First-principles data

| Compound | Symmetry | System | observed | Theory | Remark | Highest Γ-point phonon frequency [cm⁻¹] |
|---|---|---|---|---|---|---|
| A15 V3Pt | Pm-3n | -0.75% uniaxial strain along [110] | - | CHGNet 0.3.0 (machine-learned potential) | without LO-TO splitting | 181 |
| Co₅Ga | No. 65 | - | - | PBEsol | without LO-TO splitting | 273 |
| InSb (indium(III) antimonide) | No. 87 | at the lattice parameters of InBi | unstrained InSb (F-43m): highest zone-centre phonon 179.5 cm⁻¹ (300 K, THz-TDS and far-FTIR reflectivity) | PBEsol | without LO-TO splitting | 118 |
| AgInSe₄Si | No. 82 | - | - | PET-OMat-S (machine-learned potential) | without LO-TO splitting | 391 |
| Sr4GeSeI2 | P2/m | - | - | PBEsol | without LO-TO splitting | 169 |
| GaIn₂N₄Sc | No. 25 | - | - | r2SCAN | without LO-TO splitting | 620 |
| AuLiO₂ | No. 63 | - | - | PET-OMat-S (machine-learned potential) | without LO-TO splitting | 581 |
| AgIrS₂ | No. 164 | at the lattice parameters of NaIrS₂ | - | GAM | without LO-TO splitting | 302 |
| β-beryllia | - | external pressure of 2.5 GPa | BeO (bromellite, P63mc) at ambient pressure: highest zone-centre phonon 1097 cm⁻¹ (Raman) | PBEsol | without LO-TO splitting | 976 |
| Mo₂Si₃Ti | No. 38 | - | - | HSE06 | without LO-TO splitting | 408 |
| B₂C₂Mg | No. 58 | external pressure of 15 GPa | - | PBEsol | without LO-TO splitting | 1213 |
| CuInPt₂ | No. 139 | - | - | PET-OMat-S (machine-learned potential) | without LO-TO splitting | 187 |